orthorhombic VAsO5 (vanadium(V) oxide arsenate) (Pmn2_1), (001) biaxial strain, ε = -2.25%; PET-OMat-S+D3(BJ) (machine-learned potential); energy relative to the unstrained cell: 3.172 meV/atom; mean in-plane stress, positive in tension: -1.671 GPa
zuktamrurite (iron diphosphide); GW (G₀W₀@PBE); computed band gap: 0.5 eV [experimental value: band gap = 0.37 eV]
Nb3Mo3Al2 (R32), +1% biaxial strain in the (0001) plane; rSCAN; density of states within about 0.2 eV of the Fermi level: 0.886 states/eV per atom
cubic NbCo (Pm-3m), +0.5% [111] uniaxial strain; PBEsol; lattice constant a: 3.036 Å; density: 9.011 g/cm³; mean distance to the nearest neighbour: 2.625 Å; shortest distance from Nb to its first shell of neighbours: 2.625 Å; longest distance from Nb to its first shell of neighbours: 2.641 Å; mean transverse strain: -0.190 %
MnWC2 (Amm2); PBEsol; density of states within about 0.2 eV of the Fermi level: 0.439 states/eV per atom; mean Fermi velocity: 3.939 10⁵ m/s
tetragonal Fe2RhPd (P4/mmm); MACE-MPA-0 (machine-learned potential) (remark: not the ground state); bulk modulus: 162 GPa
InGa2PSb2 (Imm2), +1.6% uniaxial strain along [100]; PBE; volume: 29 Å³ per atom
cubic double perovskite Sr2CdWO6, external pressure of 2 GPa; PBE; mean electron mass: 2.18 electron masses
rhombohedral YNbC2 (R-3m); r²SCAN (remark: doubtful: it includes the strain energy of another functional's geometry); energy of formation: -0.6 eV per atom
monoclinic Hf2TiVO8 (P2), +1.2% [010] uniaxial strain; PBEsol (remark: doubtful); density of states within about 0.4 eV of the Fermi level: 0.276 states/eV per atom; spin polarisation near the Fermi level: 97.18 %
TaMo (Cmmm); PBE; density of states within about 0.2 eV of the Fermi level: 0.712 states/eV per atom; mean Fermi velocity: 6.627 10⁵ m/s
NaCuS (P4/nmm); r²SCAN; computed band gap: 0.8 eV